DFT-PBEsol gives Au5Ag4Al (space group P4/mmm) a formation energy of -0.13 eV/atom.

WC gives V substituting for Mn (site 3 of 3) in La2Mn3RhP4 (space group P-4m2) (1 in 9) a mean density of states in a window of roughly ±0.4 eV centred on E_F of 0.837 states/eV per atom.

DFT-PBEsol gives the (010) surface of CoCrP2 (space group P21/m) (7.7 Å film) a vacuum work function of 4.79 eV.

hybrid DFT (HSE06) gives GaSb (space group R-3m) (remark: doubtful: it includes the strain energy of another functional's geometry) a formation energy of -0.16 eV/atom. Measurements on GaSb (F-43m) find a formation enthalpy of -0.217 eV per atom.

DFT-PBEsol predicts that Pd substituting for Ir in HfIrCu4 (space group F-43m) (1 in 4) has an energy of substitution of -0.47 eV.

vdW-DF2 gives a (11-20)-oriented film of SrIrNiZn (thickness of about 8 Å, with substitution of the outermost Ir by Co) a vacuum work function of 3.23 eV.

r2SCAN+D4 predicts that Cd3HgS3Se (010) (space group Cm) (4.2 Å thick) (remark: doubtful: it includes the strain energy of another functional's geometry) has an E_surf of 0.38 J m⁻².

DFT (LDA) predicts that Ta4Se3S3 (space group Pm) (remark: doubtful: it includes the strain energy of another functional's geometry) has a formation energy of -1.00 eV/atom.